r2SCAN meta-GGA gives TaSi$_2$C$_3$ (Cmc2$_1$) a volume of 11.3 Å³ per atom.
HSE03 predicts that Cr3WMo2C6 (P3m1) has a density of states within about 0.4 eV of the Fermi level of 0.223 states/eV per atom.
Experiment gives Ta2SnO6 (Cc) a volume of 12.85 Å³/atom (diffraction). MACE-MPA-0 (machine-learned potential) gives Ta$_2$SnO$_6$ (C2/m) a volume of 15.0 Å³ per atom.
r2SCAN meta-GGA predicts that the (100) surface of CaAu2Si2 (I4/mmm) (6.5 Å film) has a mean distance to the nearest neighbour of 2.553 Å, a distance between the film's outermost nuclei of 4.754 Å and a shortest distance between two atoms of 2.324 Å.
HSE06+D3(BJ) predicts that an isolated sheet of As$_3$Se$_4$ (R$\bar{3}$m) (2L) (remark: doubtful) has a density of states within about 0.2 eV of the Fermi level of 0.346 states/eV per atom.
r2SCAN+D3(BJ) predicts that SnPtS$_3$Se (Cm) (remark: doubtful) has an electron effective mass of 0.43 electron masses.
r2SCAN meta-GGA gives Li substituting for Hg in Ag2HgSnTe4 (I-42m) (1 in 4) a lattice constant a of 6.490 Å, a lattice constant c of 12.78 Å, a mean distance from the doped site to its 4 nearest neighbours of 2.788 Å and a change in volume per atom of -1.329 %.
HSE06 hybrid DFT gives a Cl$_{\mathrm{Se}}$ center in a sheet of Mg$_2$SeI$_2$ (site fraction 1/9) a calculated widest gap near the Fermi level of 3.333 eV and a largest spin moment on one atom of 0.033 μB.
DFT-LDA gives the (001) facet of Mn$_2$Ge (I4/mmm) (t$_{film}$ = 6.1 Å) a magnetic moment of 1.03 μB per atom.
BEEF-vdW gives a V$_{\mathrm{Pd}}$[0] center (site 1 of 2) in MgPtPd$_4$ (Cmmm) (36-atom simulation cell) a density of states within about 0.4 eV of the Fermi level of 0.931 states/eV per atom.
PET-OMat-S (machine-learned potential) gives the (100) surface of CoAl3 (P42/mnm) (15.5 Å film) a surface energy of 1.81 J/m².
HSE06+D3(BJ) gives a Te$_{\mathrm{i}}$[0] center in RhTe$_6$Cl$_3$ (R$\bar{3}$c) (40-atom simulation cell) a calculated widest gap near the Fermi level of 1.528 eV and a calculated gap between filled and empty levels of 1.528 eV.
HSE06 hybrid DFT gives the (100) facet of V$_{10}$Mn (C2/m) (t$_{film}$ = 6.9 Å) a density of states within about 0.2 eV of the Fermi level of 0.830 states/eV per atom.
HSEsol gives the (001) facet of Pb$_5$S$_2$Se$_3$ (Immm) (t$_{film}$ = 10.6 Å) an electron affinity of 4.27 eV.
r2SCAN meta-GGA predicts that a Fe$_{\mathrm{Ge}}$ center in Zr$_4$Co$_7$Ge$_6$ (Im$\bar{3}$m) (site fraction 1/12) has a density of states within about 0.4 eV of the Fermi level of 0.484 states/eV per atom, a spin polarisation near the Fermi level of 21.85 %, a net spin moment of the cell of 16.02 μB and a largest spin moment on one atom of 3.077 μB.
HSE06 hybrid DFT gives a Ti$_{\mathrm{Hf}}$ center in HfZrSn (P31m) (site fraction 1/9) a substitution energy of 0.05 eV.
HISS predicts that the (001) facet of Hf$_6$MnZn$_5$ (Immm) (t$_{film}$ = 6.8 Å) (remark: doubtful: it includes the strain energy of another functional's geometry) has a surface energy of 2.03 J/m².
DFT (PBEsol) gives the (10$\bar{1}$0) facet of LaPdHg (P$\bar{6}$2m) (t$_{film}$ = 13.4 Å) a work function of 3.14 eV.
DFT (PBEsol) gives the (10-10) surface of Ti2Co3Ga (P-3m1) (3.5 Å film) a work function of 4.11 eV.
DFT-LDA predicts that the (001) facet of KLiCu$_2$Cl$_4$ (I222) (t$_{film}$ = 16.0 Å) has a calculated band gap of 2.17 eV.
PBEsol+DMFT predicts that TaNbFe$_6$ (P4/mmm) has a largest lasting moment of a d shell in the paramagnet of 0.760 μB, a largest instantaneous moment of a d shell of 1.896 μB and a mass enhancement of the quasiparticles of 2.074.
optPBE-vdW predicts that TiCo$_2$P$_2$ (I4/mmm) has a magnetic moment of 0.20 μB per atom.
HSE06 hybrid DFT predicts that the (010) facet of In$_3$AsS$_3$ (Cm) (t$_{film}$ = 10.1 Å) has a surface energy of 0.38 J/m².
Experimentally, Fe3Si (Fm-3m) has a band gap of 0 eV (metallic, no gap). vdW-DF-C09 gives Fe$_3$Si (P6$_3$/mmc) a calculated band gap of 0.00 eV.
SOGGA gives Pd6Cu6InSn2 (C2/m) (remark: doubtful: it includes the strain energy of another functional's geometry) a formation energy of -0.28 eV per atom.
r2SCAN meta-GGA gives Pb$_5$SnS$_3$Se$_3$ (P3m1) a calculated widest gap near the Fermi level of 0.461 eV and a calculated gap between filled and empty levels of 0.461 eV.
r2SCAN meta-GGA predicts that Ga substituting for Cd in Ag2CdSiS4 (Pmn21) (1 in 4) has a substitution energy of 1.31 eV.
r2SCAN+SOC predicts that CaRuRhC$_2$ (I$\bar{4}$m2) has a density of states within about 0.2 eV of the Fermi level of 0.328 states/eV per atom.
SOGGA predicts that Cu substituting for Zn in ilmenite-type ZnGeO3 (R-3) (1 in 8) has a net spin moment of the cell of 0.998 μB and a largest spin moment on one atom of 0.624 μB.
HSE06+D3 predicts that Bi5AsSb2Se4Te8 (Pm) (remark: doubtful: the cells may differ in a second way, such as a distortion that only some of them made, so their differences needn't come from the stated change) has an energy of mixing from Bi3SbSe2Te4 and As3SbSe2Te4 in the R3m structure of 9.048 meV/atom.
HSE06 hybrid DFT predicts that a V$_{\mathrm{Al}}$[0] center (next to 6 Al, 4 Ni and 4 Pt) in Pt$_3$Ni$_2$CuAl$_6$ (Cmmm) (24-atom simulation cell) has a density of states within about 0.4 eV of the Fermi level of 0.292 states/eV per atom.
TPSS gives a V$_{\mathrm{Hf}}$[0] center (site 1 of 2) in Pb$_3$Hf$_2$SnO$_9$ (P3m1) (30-atom simulation cell) (remark: doubtful: the moment doesn't fit the electron count, so bands are partly filled on this k-mesh) a net spin moment of the cell of 2.864 μB and a largest spin moment on one atom of 0.820 μB.